{"compound": "rocksalt nickel oxide", "system": "P = 5 GPa", "method": "MACE-MPA-0 (machine-learned potential)", "volume per atom [A^3/atom]": 9.4, "expt.": "NiO (Fm-3m) at ambient pressure: volume = 9.11 Å³/atom (diffraction)"}
{"compound": "antimony selenide", "system": "two-dimensional crystal", "method": "PBE0@PBE", "calculated direct gap Eg,dir [eV]": 1.929}
{"compound": "Cs₂SiCl₂F₄", "space_group": "I4/mmm", "system": "(110) biaxial strain, ε = -0.5%", "method": "r2SCAN meta-GGA", "reciprocal of the direction-averaged inverse hole effective mass [mₑ]": 2.165, "elastic strain energy [meV per atom]": 0.224, "mean in-plane stress σ∥ (positive = tensile) [GPa]": -0.109}
{"compound": "InAg₃O₂", "space_group": "Pmma", "method": "DFT (PBE)", "volume per atom [A^3/atom]": 20.0}
{"compound": "bismuth ferrite", "space_group": "R3c", "method": "DFT (PBEsol)", "remark": "not the ground state", "formation energy from the elements [eV atom⁻¹]": -1.26}
{"compound": "ordered Cd₀.₂₅Hg₀.₂₅Zn₀.₅Te", "space_group": "R3m", "system": "(0001) biaxial strain, ε = +1.5%", "method": "DFT (PBEsol)", "remark": "doubtful: the gap is so narrow that the bands may be inverted", "conduction-band effective mass [mₑ]": 0.02}
{"compound": "Rb2YV5O15", "space_group": "Cmmm", "method": "r2SCAN meta-GGA", "total magnetic moment per atom [Bohr magnetons per atom]": 0.00}
{"compound": "PbSi₃C₂Ge₂", "space_group": "P3m1", "system": "P = 4 GPa", "method": "DFT (PBE)", "a-axis length [Å]": 3.168, "c [Å]": 14.66, "ρ [g cm⁻³]": 6.002, "mean nearest-neighbour (NN) spacing [Å]": 2.177, "average of the 10 shortest interatomic distances from the Pb site [Å]": 3.153}
{"compound": "CdHg3S4", "space_group": "P3m1", "method": "DFT (PBEsol)", "formation energy from the elements [eV atom⁻¹]": -0.32}
{"compound": "LiAgCSe₃", "space_group": "Cc", "system": "P = 1.5 GPa", "method": "BLYP+D3", "volume per atom [A^3/atom]": 20.6}
{"compound": "Al₃AsSb₂", "space_group": "P3m1", "method": "DFT-LDA", "reciprocal of the direction-averaged inverse hole effective mass [mₑ]": 0.200, "G_Hill [GPa]": 34.78, "aggregate Young's modulus Y (VRH) [GPa]": 87.63, "C11 [GPa]": 112.3, "C12 [GPa]": 37.06}
{"compound": "CrAl₂N₃", "space_group": "Pmmn", "method": "DFT (PBEsol)", "remark": "not the ground state; doubtful", "electronic density of states near the Fermi level (within about 0.4 eV) [states/eV per atom]": 0.344, "spin polarization around the Fermi energy [%]": 52.43}
{"compound": "ordered Sn₀.₅Ge₀.₅S₂", "space_group": "Cmmm", "method": "TPSS", "electronic density of states near the Fermi level (within about 0.2 eV) [states/eV per atom]": 0.137}
{"compound": "ordered W₀.₅Mo₀.₅Se₂", "system": "two-dimensional crystal, in-plane uniaxial ε = +1.2%, ⊥ shortest lattice translation", "method": "GFN1-xTB (tight binding)", "elastic strain energy [meV per atom]": 1.256, "in-plane uniaxial stress (+ tensile, − compressive) [N/m]": 1.029}
{"compound": "Rb₂Fe₃O₄", "space_group": "C2/c", "method": "PBE+U", "largest single-site spin moment (m_max) [μB]": 3.690}
{"compound": "In₆AlP₄As₃", "space_group": "R3m", "method": "PET-OMat-S (machine-learned potential)", "G_Hill [GPa]": 29.98, "aggregate Young's modulus Y (VRH) [GPa]": 76.32, "C11 [GPa]": 100.9, "C12 [GPa]": 35.95, "C13 [GPa]": 29.41, "C33 [GPa]": 112.1}